Benchmark for Ta4BTe8 (Pbam)

Volume. Calculations give 26.29 Å³/atom with r²SCAN+rVV10 and 27.69 Å³/atom with r²SCAN. In the lab it is 25.30 Å³/atom (diffraction).